Simulation summary

Q: What does r2SCAN+rVV10 give for orthorhombic Ge1 Ni1 Zr1 in Pnma, no. 62?
A: The volume is 15.4 Å^3/atom.

Task: estimate the PBEsol result for rhombohedral Ca2 Ir3 Pb1 in R-3m, no. 166.
Answer: volume 19.4 Å^3/atom

Q: What does PBEsol give for CrMoP2 in P-3m1 (1 + 1 superlattice)?
A: The volume is 13.1 Å^3/atom.

Q: What does PBEsol give for orthorhombic Fe6 Mn1 Pt1 in Pmm2, no. 25?
A: The volume is 11.7 Å^3/atom.

Task: estimate the rMS-RPBEl result for tetragonal C1 O1 Ti2 in P4/mmm, no. 123.
Answer: volume 10.0 Å^3/atom

Task: estimate the AFQMC result for zincblende germanium carbide.
Answer: volume 11.9 Å^3/atom

Task: estimate the HSE06 result for MoO3 in P63.
Answer: volume 12.3 Å^3/atom
In the lab, MoO3 (Pnma) shows a volume of 12.69 Å³/atom (diffraction).

Q: What does r2SCAN give for chalcopyrite silver thiogallate?
A: The volume is 21.5 Å^3/atom.
Measurements on it find a volume of 21.15 Å³/atom (diffraction).

Q: What does HISS give for Zr3Ti3CN2 in P31m (1 + 1 superlattice) (remark: doubtful)?
A: The volume is 14.4 Å^3/atom.

Task: estimate the r2SCAN result for orthorhombic Mo1 Pd1 Pt1 in Cmme, no. 67 ((2,2) superlattice).
Answer: volume 15.1 Å^3/atom

Task: estimate the PET-OMAD-S+D3(BJ) (machine-learned potential) result for rhombohedral Br1 H1 Se1 Zr1 in R3m, no. 160.
Answer: volume 17.5 Å^3/atom

Task: estimate the r2SCAN result for rhombohedral As1 Cs2 P1 Pb2 in R3m, no. 160 ((2,2) superlattice).
Answer: volume 37.1 Å^3/atom

Task: estimate the r2SCAN result for orthorhombic Cd1 Hg1 Se2 Te4 Zn4 in C222, no. 21 ((2,2) superlattice).
Answer: volume 25.9 Å^3/atom

Q: What does HISS give for orthorhombic Ge1 Ru1 Ta1 in Pnma, no. 62?
A: The volume is 15.1 Å^3/atom.

Q: What does SevenNet-l3i5 (machine-learned potential) give for orthorhombic Pd1 Pt1 Sb2 Yb2 in Pmn2_1, no. 31 ((2,2) superlattice)?
A: The volume is 24.2 Å^3/atom.

Task: estimate the r2SCAN result for orthorhombic Ag1 Au1 Ba1 Cu1 Pt2 in Cccm, no. 66 ((1,1) superlattice).
Answer: volume 20.1 Å^3/atom

Task: estimate the MACE-MPA-0+D3(BJ) (machine-learned potential) result for InGaP2 in P3m1 (2 + 2 superlattice).
Answer: volume 23.1 Å^3/atom

Task: estimate the PET-OMat-S (machine-learned potential) result for tetragonal Cr1 Ga4 Ti4 W1 in P4/m, no. 83.
Answer: volume 15.8 Å^3/atom

Q: What does WC give for orthorhombic Ga2 Hg1 Ni2 Zn1 in Pmmm, no. 47 ((1,1) superlattice)?
A: The volume is 15.9 Å^3/atom.

Task: estimate the PBEsol result for Tb2CuInC in P4/mmm.
Answer: volume 18.9 Å^3/atom

Task: estimate the r2SCAN result for trigonal Al1 Au1 Cu1 Sc4 Zn1 in P3m1, no. 156 ((3,3) superlattice).
Answer: volume 18.7 Å^3/atom

Q: What does TPSS give for trigonal Ag2 Au1 In1 in P3m1, no. 156?
A: The volume is 18.6 Å^3/atom.

Q: What does PBEsol give for tetragonal Cd1 Hg1 Se2 in P4/mmm, no. 123 ((1,1) superlattice)?
A: The volume is 22.6 Å^3/atom.

Q: What does r2SCAN give for orthorhombic Ca1 Cu2 Ge4 La1 in Amm2, no. 38?
A: The volume is 19.6 Å^3/atom.